First-principles data

formula  space group  case  functional  result  expt.
VAl  Cmmm  -  r²SCAN  lattice parameter along the a axis 3.558 angstrom; length of lattice vector b 3.908 angstrom; c-axis length 4.038 angstrom; volumetric mass density 4.609 g/cm^3; average nearest-neighbor distance ⟨dNN⟩ 2.643 angstrom; mean interatomic distance between vanadium and its 12 nearest neighbouring atoms 2.714 angstrom  -
Ca6Se3O2  C2/m, #12  -1% (001) biaxial strain  r²SCAN  lattice parameter along the a axis 6.529 angstrom; length of lattice vector b 11.71 angstrom; c-axis length 6.728 angstrom; volumetric mass density 3.436 g/cm^3; average nearest-neighbor distance ⟨dNN⟩ 2.581 angstrom; minimum distance from Se to its nearest neighbors 2.810 angstrom  -
TiSnPtSe6  Cm, #8  -  r2SCAN+D3(BJ)  lattice parameter along the a axis 18.72 angstrom; length of lattice vector b 3.705 angstrom; c-axis length 6.018 angstrom; volumetric mass density 6.647 g/cm^3; average nearest-neighbor distance ⟨dNN⟩ 2.542 angstrom; lattice parameter β (conventional cell) 90.44 deg  -
Hg3As2Cl2  P-1, #2  -  HSE06+D3  lattice parameter along the a axis 4.437 angstrom; length of lattice vector b 5.974 angstrom; c-axis length 8.368 angstrom; volumetric mass density 6.588 g/cm^3; average nearest-neighbor distance ⟨dNN⟩ 2.446 angstrom; average Cl nearest-neighbor distance 2.413 angstrom  -
Pb3Sn2Se2Te3  R3m, #160  -  r²SCAN  lattice parameter along the a axis 4.475 angstrom; c-axis length 54.76 angstrom; volumetric mass density 7.345 g/cm^3; average nearest-neighbor distance ⟨dNN⟩ 3.129 angstrom  -
HgZnSe2  Cm  at 2 GPa  r²SCAN  lattice parameter along the a axis 13.69 angstrom; length of lattice vector b 4.109 angstrom; c-axis length 7.219 angstrom; volumetric mass density 7.029 g/cm^3; average nearest-neighbor distance ⟨dNN⟩ 2.480 angstrom; minimum distance from Hg to its nearest neighbors 2.632 angstrom  -
AgTaF6  P42/mcm, #132  -  r²SCAN  lattice parameter along the a axis 5.009 angstrom; c-axis length 9.375 angstrom; volumetric mass density 5.688 g/cm^3; average nearest-neighbor distance ⟨dNN⟩ 1.970 angstrom  a = 4.995, c = 9.605 Å (diffraction)
HfVI6  C2/m, #12  -  r2SCAN+D3(BJ)  lattice parameter along the a axis 7.214 angstrom; length of lattice vector b 12.50 angstrom; c-axis length 6.706 angstrom; volumetric mass density 5.443 g/cm^3; average nearest-neighbor distance ⟨dNN⟩ 2.829 angstrom; lattice parameter β (conventional cell) 90.00 deg  -
RbCaSbI6  P312, #149  -  HSE06  lattice parameter along the a axis 7.964 angstrom; c-axis length 8.153 angstrom; volumetric mass density 3.740 g/cm^3; average nearest-neighbor distance ⟨dNN⟩ 3.121 angstrom; minimum distance from Rb to its nearest neighbors 3.735 angstrom; maximum distance from Rb to its first-shell neighbors 3.735 angstrom  -
CsNaMoCl6  P312, #149  -  r²SCAN  lattice parameter along the a axis 6.830 angstrom; c-axis length 7.624 angstrom; volumetric mass density 2.504 g/cm^3; average nearest-neighbor distance ⟨dNN⟩ 2.559 angstrom; minimum distance from Na to its nearest neighbors 2.786 angstrom; maximum distance from Na to its first-shell neighbors 2.786 angstrom  -
ScHfIr2  C2/m  -  r²SCAN  lattice parameter along the a axis 6.241 angstrom; length of lattice vector b 6.983 angstrom; c-axis length 3.118 angstrom; volumetric mass density 14.86 g/cm^3; average nearest-neighbor distance ⟨dNN⟩ 2.812 angstrom; mean interatomic distance between hafnium and its 14 nearest neighbouring atoms 2.997 angstrom  -
antifluorite Na2Se  Fm-3m  -  GGA-PBEsol  lattice parameter along the a axis 6.778 angstrom; volumetric mass density 2.665 g/cm^3; average nearest-neighbor distance ⟨dNN⟩ 2.935 angstrom; mean interatomic distance between selenium and its 8 nearest neighbouring atoms 2.935 angstrom  a = 6.823 Å (antifluorite), density 2.625 g/cm³ (283 K)